tetragonal Ta3MnFe2 (No. 123) was studied in PBEsol, where its frequency of the lowest Γ-point optical mode (negative values denote imaginary frequencies) equals 76.46 cm⁻¹.
Within PBEsol, Sr2SnSb2 (Cmc21) (remark: without LO-TO splitting) is found to have an ω_max(Γ) of 155 cm⁻¹.
B1 YS was studied in AM05, where its bulk modulus equals 101 GPa. In experiments on YS (Fm-3m), the bulk modulus is 93 GPa (powder, high-pressure energy-dispersive XRD).
KNbS3 (Amm2) (-3.6% uniaxial strain along [001]) was studied in PBEsol (remark: doubtful: the k-mesh, or the interpolation on it, may be too coarse), where its total energy per atom referenced to zero strain equals 3.567 meV atom⁻¹.
trigonal Ga2Al2SbAs3 (No. 156) was studied in MACE-MPA-0 (machine-learned potential), where its bulk modulus equals 63 GPa.
Within vdW-DF-cx, rhombohedral Mo2CoPtAl8 (No. 146) (-4.5% biaxial strain in the (10-10) plane, other dimensions held) is found to have a DOS near E_F (about ±0.4 eV) of 0.350 states/eV per atom.
Ta2Se3 (P21/m) was studied in PET-OMAD-S (machine-learned potential), where its atomic volume equals 19.4 Å^3/atom.
orthorhombic YLuPt2In4 (No. 38) was studied in MACE-MPA-0 (machine-learned potential), where its E_form equals -0.72 eV per atom.
Within PBEsol, tetragonal CuIn2PSe2 (No. 119) is found to have a G_Hill of 25.29 GPa, an E_VRH of 67.06 GPa, a C11 of 106.2 GPa, a C12 of 33.82 GPa, a C13 of 53.41 GPa and a C33 of 83.62 GPa.
MnCo3Al2 (P-3m1) (+1.5% uniaxial strain along [0001]) was studied in AM05, where its total magnetic moment per atom equals 0.68 Bohr magnetons per atom.
tetragonal MgPb2S2Se (No. 107) was studied in PET-OMAD-S (machine-learned potential), where its frequency of the lowest Γ-point optical mode (negative values denote imaginary frequencies) equals -115.3 cm⁻¹.
Within HSE06, rhombohedral LiHgSeH (No. 166) is found to have an atomic volume of 18.7 Å^3/atom.
Cs2LiCoI6 (P-3m1) was studied in HSE06 (remark: doubtful: it includes the strain energy of another functional's geometry), where its E_form equals -1.11 eV per atom.
Within HSE06@PBE, tetragonal K6ZnCdH10 (No. 121) (+2% biaxial strain in the (001) plane) is found to have a calculated smallest valence-to-conduction band gap at the same k-point of 4.707 eV.
tetragonal Zr4N5 (No. 87) (+1.6% biaxial strain in the (001) plane) was studied in PBEsol, where its atomic volume equals 13.0 Å^3/atom.
Within HLE17, orthorhombic C13H16Ru (No. 19) (at 2 GPa) is found to have a conduction-band effective mass of 5.13 m₀.
Within PBEsol, rhombohedral MgGa2HfO6 (No. 146) is found to have a median of the optical transition energies of 9.219 eV.
Within vdW-DF2, trigonal TiNb2Si2C5 (No. 156) is found to have a DOS near E_F (about ±0.2 eV) of 0.425 states/eV per atom.
tetragonal MgZr2Pt9 (No. 123) was studied in SOGGA (remark: doubtful: it includes the strain energy of another functional's geometry), where its E_form equals -0.91 eV per atom.
double perovskite Sr2AlNbO6 (+2.4% uniaxial strain along [111]) was studied in HSE06+BSE, where its lowest direct exciton binding energy equals 0.717 eV and its n_BSE(589 nm) equals 2.189.
cubic TaW2Al (No. 225) (on the lattice of TaW2Cu) was studied in PBEsol, where its mean distance to the closest neighbouring atom equals 2.706 Å and its ⟨d_NN⟩ (Al site, 8-fold coordination) equals 2.706 Å.
Within MS2, monoclinic Cd6S2SeTe3 (No. 8) is found to have an E_form of -0.48 eV per atom.
Within PBEsol+DMFT, Pd5CuP (P4/mmm) is found to have a calculated band gap of 0.00 eV.
tetragonal Ca2LiIn3Al4 (No. 115) was studied in rVV10+SOC (remark: doubtful), where its DOS near E_F (about ±0.2 eV) equals 0.238 states/eV per atom.